Calculated properties

compound & symmetry & case & theory & remark & result & experiment \\
\hline
copper telluride (Cu2Te3) & Pmma & (101) surface & r2SCAN meta-GGA & - & surface energy per unit area 0.20 J/m2 & - \\
barium samarium copper oxide (Ba2SmCu4O8) & Cmmm & double counting: following, kelvin: 600 & r2SCAN+DMFT at 600 K, paramagnetic & 4f levels left out & DMFT bandgap E_g in the PM phase 0.0 eV & - \\
Mn24Fe5 & Fmm2 & - & r2SCAN meta-GGA & - & calculated E_gap 0.00 eV & - \\
intermetallic Ba2Rh2Sn & Immm & - & r2SCAN+rVV10 & - & bulk modulus B 56 GPa & - \\
Cu2SnTe2S & Imm2 & - & GGA-PBEsol & - & formation energy from the elements -0.16 eV atom⁻¹ & - \\
In4S3 & Pnnm & temperature: 600, carriers: holes, doping: 19 & r2SCAN meta-GGA & - & p-type power factor anisotropy at 600 K (AMSET, best-axis peak over worst-axis value at the same doping) 3.7; peak p-type ZT at 600 K with an assumed lattice thermal conductivity 0.20; valence-band deformation potential 2.7 eV; electronic relative permittivity ε_el provided to AMSET 10.5 & - \\
tungsten molybdenum silicide (WMoSi4) & P4/mmm & (102) surface & r2SCAN meta-GGA & - & surface energy per unit area 2.48 J/m2 & - \\
calcium ruthenium oxide (CaRuO4) & P2/c & temperature: 300, grain: 50, mass of: Ca, mass: 24.3 & Boltzmann equation in r2SCAN, with Ca's mass set to 24.3 & - & average phonon linewidth-to-frequency ratio at 300 K from the r2SCAN Boltzmann transport equation with the mass of one element modified 2.41 %; coherence fraction κ_C/(κ_P + κ_C) at 300 K from r2SCAN BTE calculations with one element's mass modified 8.69 %; r2SCAN BTE 4ph share of heat-carrying phonon scattering at T = 300 K with mass substitution on one element 5.1 %; phonon mean free path at 50% cumulative lattice thermal conductivity at 300 K (BTE, r2SCAN, one element's mass changed) 13.0 nm & - \\
iron gallium boride (Fe6Ga2B) & Fm-3m & double counting: fixed, bands: r2scan, kelvin: 600 & r2SCAN+DMFT at 600 K with a fixed double counting, paramagnetic, with an assumed rate for phonons & - & electrical resistivity at 600 K from dynamical mean-field theory 110 micro-ohm cm & - \\
Nd2Rh4Sn3 & Cmce & - & r2SCAN meta-GGA & - & volumetric mass density 9.66 g/cm3; decomposition energy ΔE_d (compound minus competing phases) -23 meV/atom; total density of states (TDOS) at E_F 0.55 per eV per atom & - \\
Eu3Si6O9N4 & P3 & - & r2SCAN meta-GGA & - & formation energy from the elements -2.59 eV atom⁻¹ & - \\
B2 magnesia & - & - & PBE0 & - & volume 9.0 Å³/atom & MgO (Fm-3m): volume 9.33 Å³/atom (298 K, diffraction) \\
magnesium nickel oxide (Mg3NiO4) & Pm-3m & - & r2SCAN meta-GGA & - & formation energy from the elements -2.56 eV atom⁻¹ & - \\
CaHf(BO3)2 & R-3 & - & PBE0 & - & total (electronic + ionic) dielectric constant 10.4 & - \\
PSe2 & P21 & - & r2SCAN+rVV10 & - & bulk modulus B 15 GPa & - \\
erbium scandium sulfide (Er2Sc3S6) & C2/m & (131) surface & r2SCAN meta-GGA & - & E_vac − E_F 2.87 eV & - \\